DFT results

DFT-LDA predicts that PdPb2 in I4/mcm (at the lattice parameters of PdIn2) has a theoretical band gap Eg of 0.00 eV. In experiments on unstrained PdPb2 (I4/mcm), the band gap is 0 eV (a metal, no gap). r2SCAN+D3(BJ)-ATM gives AuCu in Pm-3m a theoretical band gap Eg of 0.00 eV. HSE06 hybrid DFT predicts that GaAlAsSb in Pmm2 (at 4.5 GPa) has a theoretical band gap Eg of 0.96 eV. SCAN+rVV10 predicts that Ge2In2STe4 in P-3m1 (at the lattice parameters of Sn2In2STe4) (remark: doubtful: the gap is so narrow that the bands may be crossed or inverted) has a theoretical band gap Eg of 0.03 eV. vdW-DF3-opt1 predicts that MgY2Cu in Cmmm has a theoretical band gap Eg of 0.00 eV. DSH gives AgZn2AlS4 in I-42m (at the lattice parameters of NaZn2AlS4) a theoretical band gap Eg of 3.54 eV. r2SCAN meta-GGA predicts that SrMg2AsBi in P3m1 has a theoretical band gap Eg of 1.05 eV. PBEsol+DMFT gives YCoC in P4_2/mmc a theoretical band gap Eg of 0.00 eV. Measurements on it find a band gap of 0 eV (a metal, no gap).